Computed values

Task: estimate the PET-OMat-S (machine-learned potential) result for Li3Os3PdO8 (space group R-3m).
Answer: cell volume per atom 10.6 A^3/atom

Task: estimate the Stillinger-Weber (force field) result for Cd5S2Se2Te (space group I-4m2) (-3% uniaxial strain along [001]).
Answer: total energy per atom referenced to zero strain 5.090 meV per atom and uniaxial stress (tension positive) -1.940 GPa

Task: estimate the GGA-PBE result for Na2MnZnBi2 (space group P-4m2).
Answer: cell volume per atom 26.3 A^3/atom

Q: What does GGA-PBEsol give for Heusler MnFe2Si (+1% uniaxial strain parallel to [111])?
A: The net magnetization is 0.75 μ_B/atom.
Experimentally, unstrained MnFe2Si (Fm-3m) has a saturation moment per atom of 0.65 μB (magnetization).

Task: estimate the MACE-MPA-0 (machine-learned potential) result for Cu2ZnSnO4 (space group P-3m1) (under biaxial strain of -0.8% in the (0001) plane).
Answer: cell volume per atom 13.6 A^3/atom

Q: What does GW (G0W0 from PBE) give for zinc-blende BAs?
A: The computed E_gap is 1.74 eV.
When BAs (F-43m) is measured, the band gap is 1.8 eV (approximate value).

Q: What does PBE+D3(BJ) give for AlBAsSb (space group R3m)?
A: The cell volume per atom is 20.9 A^3/atom.

Task: estimate the r²SCAN result for Li2TaNbS6 (space group R3) (under biaxial strain of +2% in the (0001) plane).
Answer: hole effective mass (harmonic mean over directions) 0.828 mₑ

Q: What does r²SCAN give for CdMnTe2 (space group R3m) (remark: not the ground state)?
A: The maximum spin magnetic moment on a single atom is 4.343 μB.

Q: What does SevenNet-l3i5 (machine-learned potential) give for AuAg3In (space group R3m) (under biaxial strain of +1.5% in the (0001) plane)?
A: The cell volume per atom is 19.5 A^3/atom.

Task: estimate the LDA result for YAl3O6 (space group R3).
Answer: electron effective mass 0.46 mₑ

Task: estimate the GGA-PBEsol result for EuIn2As2 (space group P63/mmc) (remark: doubtful).
Answer: electronic density of states near the Fermi level (within about 0.2 eV) 0.244 states/eV per atom and spin polarization near the Fermi level 87.30 %

Q: What does PET-OMat-S (machine-learned potential) give for PbHfS3 (space group Pnma)?
A: The cell volume per atom is 24.8 A^3/atom.
In the lab, it shows a volume of 23.40 Å³/atom (diffraction).

Task: estimate the PW91 result for Ca2Ge (space group P63/mmc).
Answer: electronic density of states near the Fermi level (within about 0.2 eV) 0.084 states/eV per atom

Task: estimate the optB88-vdW result for AuAgCd2 (space group Fm-3m) (same cell size and shape as AuAgZn2) (remark: without LO-TO splitting).
Answer: highest Γ-point phonon frequency 186 cm-1

Task: estimate the GGA-PBE result for TiGeO4 (space group P-421m) (under biaxial strain of -0.75% in the (001) plane).
Answer: total energy per atom referenced to zero strain 1.365 meV per atom and direction-averaged in-plane stress σip (positive for tension) -2.503 GPa

Task: estimate the GGA-PBEsol result for TaIrNi (space group Pnma).
Answer: cell volume per atom 14.2 A^3/atom

Q: What does LDA (VWN) give for CdPbO2 (space group P4mm)?
A: The computed smallest direct gap is 1.580 eV.

Task: estimate the LDA result for Cs3IBr2 (space group P-6m2).
Answer: electron effective mass 0.33 mₑ

Q: What does GGA-PBE give for Ta2ZnGe (space group Pmmm)?
A: The cell volume per atom is 16.5 A^3/atom.

Q: What does MACE-MPA-0 (machine-learned potential) give for HfZrTiN3 (space group C2)?
A: The cell volume per atom is 11.3 A^3/atom.

Task: estimate the r²SCAN result for ordered Ge0.125Si0.875C (space group P3m1) (+2% uniaxial strain parallel to [0001]).
Answer: mean ε_trans -0.149 %

Task: estimate the GGA-PBE result for cubic perovskite SrTiO3.
Answer: computed E_gap 1.88 eV
In experiments on SrTiO3 (Pm-3m), the band gap is 3.2 eV (298 K).

Q: What does GGA-PBEsol give for MgSnZnO3 (space group P3m1) (remark: without LO-TO splitting)?
A: The highest Γ-point phonon frequency is 568 cm-1.